First-principles data

- Zn5STe4 (R3m): PET-MAD-S 1.6 (machine-learned potential) (remark: without LO-TO splitting) highest-frequency Γ mode without LO–TO splitting 304 1/cm
- ordered MgS0.5Te0.5 (P3m1, No. 156): MACE-MPA-0+D3(BJ) (machine-learned potential) (remark: without LO-TO splitting) highest-frequency Γ mode without LO–TO splitting 337 1/cm
- CsAuC2N2 (R-3, No. 148): SevenNet-0 (machine-learned potential) (remark: without LO-TO splitting) highest-frequency Γ mode without LO–TO splitting 2158 1/cm
- RuNbO4 (Cmmm): MACE-MPA-0 (machine-learned potential) (remark: without LO-TO splitting) highest-frequency Γ mode without LO–TO splitting 609 1/cm
- zinc-blende InP (F-43m): GGA-PBEsol (remark: without LO-TO splitting) highest-frequency Γ mode without LO–TO splitting 296 1/cm [experiment: highest zone-centre phonon 306.9 cm⁻¹ (zinc blende (B3), confocal micro-Raman)]
- rutile NiF2 (P42/mnm): MACE-MPA-0 (machine-learned potential) (remark: without LO-TO splitting) highest-frequency Γ mode without LO–TO splitting 469 1/cm
- Y2GeSiO7 (Cm, No. 8): r²SCAN (remark: without LO-TO splitting) highest-frequency Γ mode without LO–TO splitting 1032 1/cm
- MoSe2, two-dimensional crystal, isotropic in-plane strain of -3%: PET-OMAD-S (machine-learned potential) (remark: without LO-TO splitting) highest-frequency Γ mode without LO–TO splitting 361 1/cm
- Li6SiMoO8 (Pm, No. 6): PET-OMAD-S (machine-learned potential) (remark: without LO-TO splitting) highest-frequency Γ mode without LO–TO splitting 879 1/cm
- PdTe2 (Pa-3, No. 205): DFT-LDA (remark: without LO-TO splitting) highest-frequency Γ mode without LO–TO splitting 178 1/cm
- Pd2In (P63/mmc, No. 194): PET-MAD-S 1.6 (machine-learned potential) (remark: without LO-TO splitting) highest-frequency Γ mode without LO–TO splitting 201 1/cm
- B1 VC: DFT-LDA (remark: without LO-TO splitting) highest-frequency Γ mode without LO–TO splitting 585 1/cm
- GaAlN2 (P3m1): SevenNet-0 (machine-learned potential) (remark: without LO-TO splitting) highest-frequency Γ mode without LO–TO splitting 660 1/cm
- wurtzite InN (P63mc), -0.5% biaxial strain in the (11-20) plane: GFN1-xTB (tight binding) (remark: without LO-TO splitting) highest-frequency Γ mode without LO–TO splitting 434 1/cm [experiment: InN (F-43m): highest zone-centre phonon 457 cm⁻¹ (film, Raman scattering)]
- NaPt2 (Fd-3m, No. 227), keeping the NaAg2 lattice: GGA-PBE (remark: without LO-TO splitting) highest-frequency Γ mode without LO–TO splitting 142 1/cm
- ScInTe3 (P3m1, No. 156): PBE+D3(BJ) (remark: without LO-TO splitting) highest-frequency Γ mode without LO–TO splitting 288 1/cm
- AlB2-type MoB2, shear strain of +1.5% between the [0001] and [11-20] directions: MACE-MPA-0 (machine-learned potential) (remark: without LO-TO splitting) highest-frequency Γ mode without LO–TO splitting 770 1/cm
- GeTe, two-dimensional crystal, isotropic in-plane strain of -1%: GGA-PBEsol (remark: without LO-TO splitting) highest-frequency Γ mode without LO–TO splitting 194 1/cm
- pyrochlore Lu2Zr2O7: GGA-PBEsol (remark: without LO-TO splitting) highest-frequency Γ mode without LO–TO splitting 774 1/cm
- KLaRu2S6 (P4/mmm): MACE-MPA-0 (machine-learned potential) (remark: without LO-TO splitting) highest-frequency Γ mode without LO–TO splitting 499 1/cm
- MoTe2, sheet: DFT-LDA (remark: without LO-TO splitting) highest-frequency Γ mode without LO–TO splitting 296 1/cm
- InGaPAs (Pmm2, No. 25), +1.5% equibiaxial strain in (001), other strain components zero: DFT-LDA (remark: without LO-TO splitting) highest-frequency Γ mode without LO–TO splitting 316 1/cm
- Y2Sc2InN5 (R3m, No. 160): PET-OMat-S (machine-learned potential) (remark: without LO-TO splitting) highest-frequency Γ mode without LO–TO splitting 586 1/cm
- CuAu-type PtNi: GGA-PBEsol (remark: without LO-TO splitting) highest-frequency Γ mode without LO–TO splitting 258 1/cm
- Ba2CaMoO6 (Fm-3m, No. 225), -1.5% biaxial strain parallel to (001): GGA-PBE (remark: without LO-TO splitting) highest-frequency Γ mode without LO–TO splitting 798 1/cm [experiment: unstrained Ba2CaMoO6 (Fm-3m): highest zone-centre phonon 802 cm⁻¹ (powder, Raman)]
- ordered In0.75Ga0.25N (Cm, No. 8): PET-OMat-S (machine-learned potential) (remark: without LO-TO splitting) highest-frequency Γ mode without LO–TO splitting 589 1/cm
- AsF5 (I4/m, No. 87), under an applied pressure of 2 GPa: PBE+D3(BJ) (remark: without LO-TO splitting) highest-frequency Γ mode without LO–TO splitting 740 1/cm
- ordered Sn0.125Si0.875 (Amm2, No. 38), +1% biaxial strain parallel to (001): r²SCAN (remark: without LO-TO splitting) highest-frequency Γ mode without LO–TO splitting 488 1/cm
- GaB3N2P2 (Imm2): GFN1-xTB (tight binding) (remark: without LO-TO splitting) highest-frequency Γ mode without LO–TO splitting 1209 1/cm
- Fe2CoNi (P3m1): EAM (force field) (remark: without LO-TO splitting) highest-frequency Γ mode without LO–TO splitting 291 1/cm
- FeBO3 (R-3c), on the lattice of ScBO3: CHGNet 0.3.0 (machine-learned potential) (remark: without LO-TO splitting) highest-frequency Γ mode without LO–TO splitting 1011 1/cm
- Cd5Al3 (F222, No. 22): PET-OMat-S (machine-learned potential) (remark: without LO-TO splitting) highest-frequency Γ mode without LO–TO splitting 203 1/cm